DFT results

Formula & Symmetry & Case & Functional & Remark & Volume [Å³/atom] & measured \\
\hline
Nb$_3$WFe$_2$ & P4/mmm & moments aligned ferromagnetically & r2SCAN meta-GGA & - & 15.5 & - \\
CdZnS2 & P4/mmm & - & r2SCAN meta-GGA & - & 18.4 & - \\
SeOCl$_2$ & P2$_1$/m & 1 GPa & r2SCAN+D3(BJ) & - & 22.7 & - \\
ReNiSn & P$\bar{4}$3m & 5 GPa & r2SCAN meta-GGA & doubtful & 16.3 & - \\
Nb$_3$Cr & C2/m & - & r2SCAN-L & - & 16.5 & - \\
La$_5$ScSb$_6$ & C2/m & - & DFT (PBEsol) & - & 32.0 & - \\
ZnCdVN$_3$ & Cm & - & SevenNet-0+D3(BJ) (machine-learned potential) & - & 12.7 & - \\
rhombohedral KNbO3 & R3m & -4.5% biaxial strain in the (11-20) plane & PET-OMAD-S (machine-learned potential) & - & 12.1 & unstrained KNbO3 (P4mm): volume 12.98 Å³/atom (diffraction) \\
TiWPt2Al4 & Pmm2 & -1% biaxial strain in the (001) plane & PET-MAD-S 1.6 (machine-learned potential) & - & 15.0 & - \\
SnF$_2$O$_3$S$_2$ & P3$_1$21 & - & DFT-LDA & - & 13.9 & - \\
Zr$_3$MoRu$_2$Si$_3$ & Amm2 & -1% [001] uniaxial strain & DFT (PBEsol) & - & 15.7 & - \\
LaAuCuGa2 & P4/nmm & +1% biaxial strain in the (001) plane & DFT (PBEsol) & - & 19.1 & - \\
ThSnS$_3$ & P2$_1$/m & - & DFT (PBEsol) & - & 24.1 & - \\
Na2SiSTe2 & I4mm & - & PET-OMat-S (machine-learned potential) & - & 28.7 & - \\
SrPb5Te6 & C2/m & -3% biaxial strain in the (001) plane & HSE06 hybrid DFT & - & 34.1 & - \\
Sc$_4$RuCo & P4/mmm & (001) in-plane biaxial strain of +1% & SevenNet-0 (machine-learned potential) & - & 19.7 & - \\